Simulation summary

r²SCAN predicts that Cs3ZnCl5 (space group I4/mcm, tetragonal) has a CBM effective mass of 0.43 m0.
GGA-PBEsol gives HfSn3O8 (space group P2, monoclinic) an enthalpy of formation of -2.22 eV per atom.
LDA gives Zn2AsBr (space group R3m) a bulk modulus B_0 of 42 GPa.
HSE06@PBE predicts that Au3TaS2Te2 (space group Cmm2) (-0.8% biaxial strain in the (010) plane) has a calculated smallest direct gap of 1.956 eV.
GGA-PBE gives MnFeGa (space group P63/mmc) a total magnetic moment per atom of 1.64 μB/atom.
rVV10 gives Sn2AsBr (space group Amm2) (at 1 GPa) a cell parameter a of 4.290 Å, a b-axis lattice constant of 4.367 Å, a unit-cell edge length c of 12.09 Å, a ρ of 5.753 g/cc, a mean NN distance of 2.865 Å and a shortest center-to-vertex distance in the Sn coordination polyhedron of 2.655 Å.
MS2 predicts that WVC2 (space group P3m1, trigonal) (with the lattice vectors of WSiC2) has a DOS within ~0.4 eV of E_F of 0.458 states/eV per atom.
GGA-PBEsol predicts that titanium aluminum carbide 312 (Ti3AlC2) (space group P6_3/mmc, hexagonal) has a ρ of 4.326 g/cc, a mean NN distance of 2.218 Å, a cell parameter a of 3.053 Å, a unit-cell edge length c of 18.51 Å and an average Ti-site bond length (first coordination sphere) of 2.121 Å. When it is measured, the density is 4.21 g/cm³ and a = 3.08 Å (powder XRD).
GGA-PBE gives H2CdGeO4 (space group Pm, monoclinic) a CBM effective mass of 0.25 m0.
PET-OMat-S (machine-learned potential) predicts that AlScGaN3 (space group P3m1) has an enthalpy of formation of -1.03 eV per atom.
PBE+D3(BJ) predicts that trigonal tellurium (space group P3_121, trigonal) has a volume per atom of 31.8 Å3/atom. In the lab, it shows a volume of 34.00 Å³/atom (diffraction).
MACE-MPA-0 (machine-learned potential) predicts that Rb6O2ClI (space group P4/mmm, tetragonal) has a wavenumber of the lowest-lying optical phonon at the Brillouin zone centre (negative if imaginary) of 30.47 cm-1.
GGA-PBEsol predicts that HfSi3O8 (space group Cmmm) has a volume per atom of 9.0 Å3/atom.
GGA-PBEsol predicts that HMnSe2 (space group Cmcm) has a total magnetic moment per atom of 0.79 μB/atom.
PBE+D3(BJ) predicts that AgBiPCl (space group Pmn2_1, orthorhombic) (ε_[100] = -1.5%, uniaxial) has a calculated band gap of 0.54 eV.
PET-MAD-S 1.6 (machine-learned potential) gives In2GaP3 (space group I-4m2, tetragonal) an elastic tensor component C44 of 49.47 GPa, a Poisson's ratio (Voigt–Reuss–Hill average) of 0.271, an empirically predicted hardness H_V of 5.589 GPa, a longitudinal acoustic velocity (polycrystalline average) of 5.085 km/s, a polycrystalline transverse sound velocity of 2.848 km/s and a Debye temperature derived from elastic moduli of 328.1 K.
GGA-PBE predicts that Pb2MgF6 (space group P-3m1, trigonal) has a CBM effective mass of 0.76 m0.
non-SCC DFTB (tight binding) gives quartz (silicon dioxide) (space group P3_221, trigonal) ((0001) in-plane biaxial strain of +1.2%) an energy difference ΔE with respect to the unstrained lattice of 0.822 meV per atom and a mean in-plane stress σ_∥ (positive = tensile) of 0.869 GPa.
optB88-vdW gives CoAg2Cu (space group P2/m) a DOS within ~0.2 eV of E_F of 0.900 states/eV per atom, a mean magnitude of the group velocity on the Fermi surface of 2.948 10⁵ m/s, a spin polarisation in the vicinity of the Fermi level of -66.26 % and a largest atomic spin magnetic moment of 1.488 Bohr magnetons.
MEAM (force field) gives alpha-titanium ((0001) in-plane biaxial strain of +1.5%) (remark: without LO-TO splitting) an ω_max(Γ) of 255 cm-1.
GGA-PBEsol gives SnGe (space group Imm2) (-1.2% biaxial strain in the (100) plane) an energy difference ΔE with respect to the unstrained lattice of 2.611 meV per atom and a mean in-plane stress σ_∥ (positive = tensile) of -1.146 GPa.
PBEsol+D3 predicts that AgCu2Al (space group Cmmm, orthorhombic) has a calculated band gap of 0.00 eV.
SCAN gives CaPd2Ge2 (space group I4/mmm) (+1.5% biaxial strain in the (001) plane) a DOS within ~0.2 eV of E_F of 0.494 states/eV per atom.
GGA-PBEsol predicts that Pb2TiVO6 (space group P4/mmm, tetragonal) has a volume per atom of 11.7 Å3/atom.
GGA-PBEsol gives Ni4GeSi (space group R-3m) (remark: doubtful: the cell's symmetry or starting geometry may have kept it from a lower structure) an enthalpy of formation of -0.29 eV per atom.
LAK predicts that TiWVC2 (space group R3m, rhombohedral) ((0001) in-plane biaxial strain of +1.2%) has a DOS within ~0.2 eV of E_F of 0.375 states/eV per atom.
GGA-PBE predicts that Ge2Bi2Te5 (space group Cm, monoclinic) ((001) in-plane biaxial strain of +0.8%) has a largest Ge–ligand distance in the first coordination shell of 3.423 Å and an ε_zz (z normal to the (001) plane) of -0.305 %.
SevenNet-0+D3(BJ) (machine-learned potential) gives In2GaAlN4 (space group I-4, tetragonal) (ε_biax = +3% in the (001) plane, all other strains zero) an energy difference ΔE with respect to the unstrained lattice of 25.07 meV per atom and a mean in-plane stress σ_∥ (positive = tensile) of 9.533 GPa.
MACE-MPA-0+D3(BJ) (machine-learned potential) gives Sc2BiAlO6 (space group R3, rhombohedral) a volume per atom of 11.6 Å3/atom.
PET-MAD-S 1.6 (machine-learned potential) predicts that Au4NF (space group I-4m2, tetragonal) (remark: without LO-TO splitting) has an ω_max(Γ) of 459 cm-1.
LAK predicts that AgInNCl (space group R3m, rhombohedral) has a calculated band gap of 0.25 eV.
LDA predicts that TaWC2 (space group R-3m, rhombohedral) (ε_[1-100] = +1.6%, uniaxial) has a DOS within ~0.2 eV of E_F of 0.380 states/eV per atom and a mean magnitude of the group velocity on the Fermi surface of 7.198 10⁵ m/s.